Computed values

- CoIr3Sb4Te4 (R3), +2.4% biaxial strain in the (0001) plane, other dimensions held: HSE06 calculated lowest direct band-gap energy E<sub>dir</sub> 1.387 eV, strain-induced change in total energy 21.96 meV atom⁻¹, ⟨σ<sub>∥</sub>⟩ (tension positive) 6.402 GPa
- Co<sub>2</sub>SnGe<sub>2</sub> (P-3m1): LDA volume per atom 14.6 Å³/atom
- Nb2Mo3Al (R-3m): HSE12s calculated bandgap 0.00 eV
- ZnGaAsO (Pca2<sub>1</sub>): r2SCAN average electron effective mass 0.10 m_e
- MgScAuCu (F-43m): PBEsol DOS near E<sub>F</sub> (about ±0.2 eV) 0.567 states/eV per atom, mean Fermi velocity ⟨v<sub>F</sub>⟩ 5.924 10⁵ m/s, G<sub>VRH</sub> 38.31 GPa, polycrystalline Young's modulus (Hill) 101.8 GPa, C<sub>11</sub> 126.4 GPa, C<sub>12</sub> 84.85 GPa
- ZrCuAg (P4/nmm): r2SCAN+SOC DOS near E<sub>F</sub> (about ±0.2 eV) 0.482 states/eV per atom
- CdMnTe<sub>2</sub> (Pmm2): HSE06 (remark: not the ground state) lowest optical-branch frequency at the BZ center (negative for an imaginary mode) 27.11 cm⁻¹
- SrMn2Sb2 (P-3m1): HISS (remark: not the ground state; doubtful: it relaxed to a cell whose proportions differ from the given one's by over 8%; without LO-TO splitting) highest optical phonon frequency at Γ 179 cm⁻¹
- YSc<sub>3</sub>P<sub>4</sub> (Pm-3m): r2SCAN heat of formation -1.70 eV atom⁻¹
- RhPdNi2Ge2 (P4mm): MACE-MPA-0 (machine-learned potential) volume per atom 13.6 Å³/atom
- AlSiCN (P3m1), -3% (11-20) biaxial strain: vdW-DF3-opt1 volume per atom 10.0 Å³/atom
- 4H-ZnS (P6<sub>3</sub>mc), uniaxial [11-20] strain of -1%: r2SCAN a-axis length 3.810 angstrom, c lattice constant 12.49 angstrom, crystal density 4.151 g cm⁻³, average nearest-neighbour interatomic distance 2.328 angstrom, min. Zn–1NN distance 2.328 angstrom, first-shell Zn bond distance (max.) 2.336 angstrom [observed: unstrained ZnS (4H, P63mc): a = 3.806, c = 12.44 Å; unstrained ZnS (phase not stated): density = 4.09 g/cm³ (298 K, CVD)]
- LaBi2Sb (C2/m): HSE06 volume per atom 30.1 Å³/atom
- ScTa5 (P-62m): PBEsol volume per atom 18.6 Å³/atom
- ordered Ga<sub>0.25</sub>Al<sub>0.75</sub>N (P-43m): HSE06 calculated lowest direct band-gap energy E<sub>dir</sub> 4.657 eV [observed: Ga0.25Al0.75N (alloy, wurtzite, P63mc): band gap = 5.25 eV (film, 300 K, deep-UV photoluminescence)]
- TiMoS<sub>4</sub> (R3m), uniaxial [1-100] strain of -0.8%: r2SCAN+D3(BJ) (remark: without LO-TO splitting) highest optical phonon frequency at Γ 457 cm⁻¹